According to HSE06 hybrid DFT, Mg1 N2 Si1 in P3m1, #156 has a calculated band-gap energy of 2.74 eV. As measured, Mg1 N2 Si1 (wurtzite-type superstructure, orthorhombic, Pna21) has a band gap of 5.6 eV (powder, X-ray absorption and emission spectroscopy).
According to PW91, Cu1 In4 in C2/m, #12 (under 3 GPa pressure) has a calculated band-gap energy of 0.00 eV.
At the PBE+D3(BJ) level, Bi2 S1 Sb2 Se3 Te2 in Pm, #6 ([100], [010] shear strain component = +2.25%) shows a calculated band-gap energy of 0.52 eV.
According to HSE03, marcasite-type FeSe2 in Pnnm, #58 has a calculated band-gap energy of 1.45 eV. Experimentally, it has a band gap of 1.0 eV (orthorhombic).
According to DFT (PBEsol), zinc blende SnSi (-4.5% (111) biaxial strain, out-of-plane dimension fixed) (remark: doubtful: the gap is so narrow that the bands may be crossed or inverted) has a calculated band-gap energy of 0.11 eV.
At the HSE06@PBE level, HfSn3O8 in Cmmm shows a calculated band-gap energy of 3.71 eV.
At the WC+SOC level, rock-salt PbTe in Fm-3m (+1.5% uniaxial strain along [001]) shows a calculated band-gap energy of 0.23 eV. When unstrained PbTe (rock-salt, Fm-3m) is measured, the band gap is 0.3 eV.
According to r2SCAN meta-GGA, Al1 Ga2 La1 O6 in R3, #146 has a calculated band-gap energy of 3.75 eV.
At the PW91 level, In2Al5 in C2/m shows a calculated band-gap energy of 0.00 eV.
According to r2SCAN meta-GGA, 3C-SiC in F-43m (-0.5% biaxial strain in the (111) plane) has a calculated band-gap energy of 1.70 eV. Experiment gives unstrained SiC (3C, F-43m) a band gap of 2.2 eV (bulk).
At the SCAN level, K1 Lu1 O6 Zr2 in Pmm2, #25 shows a calculated band-gap energy of 4.16 eV.
At the DFT (PBEsol) level, O6 Si2 Ti1 in C2, #5 (under uniaxial strain of -3.6% in the [010] direction, other dimensions fixed) shows a calculated band-gap energy of 4.43 eV.
At the PBEsol+D3(BJ) level, an atomically thin sheet of In2 S1 Sb2 Te5 shows a calculated band-gap energy of 0.00 eV.
According to HSE06@PBE, Cd1 Ga2 O4 in Cc, #9 (in the unit cell of PbGa2O4) has a calculated band-gap energy of 2.90 eV. When unstrained Cd1 Ga2 O4 (Fd-3m) is measured, the band gap is 3.5 eV (powder, diffuse reflectance).
According to DFT (PBE), ilmenite NaSbO3 in R-3, #148 has a calculated band-gap energy of 2.20 eV. In the lab, it shows a band gap of 3.6 eV (ilmenite).
According to PBE0, As3 Ga5 P2 in Imm2, #44 has a calculated band-gap energy of 2.47 eV. Experiment gives GaAs0.6P0.4 (alloy, F-43m) a band gap of 1.91 eV (300 K).
According to DFT (PBEsol), Ni2 Sb1 Ti1 in P63/mmc, #194 has a calculated band-gap energy of 0.00 eV.
At the revTPSS level, C5 Ge1 Si6 in Cm, #8 shows a calculated band-gap energy of 0.00 eV.
According to r2SCAN meta-GGA, Cu1 Ir1 in P-3m1, #164 has a calculated band-gap energy of 0.00 eV.
At the DFT-LDA level, Hg1 Se2 Zn1 in C2/m, #12 (in the unit cell of HgZnTe2) shows a calculated band-gap energy of 0.00 eV.
According to DFT (PBEsol), Al1 Hf2 Nb1 O8 in Cmm2, #35 has a calculated band-gap energy of 2.50 eV.
According to PBE+rVV10L, Ge1 Ni3 Pd3 Si2 in P-6, #174 ((0001) in-plane biaxial strain of +1%) has a calculated band-gap energy of 0.00 eV.
At the HSE06@PBE level, Be1 Cd2 S3 in P3m1, #156 shows a calculated band-gap energy of 2.56 eV.
At the GW (G0W0 from LDA) level, sphalerite-type CdTe shows a calculated band-gap energy of 1.15 eV. Experimentally, it has a band gap of 1.5 eV (sphalerite, at Γ).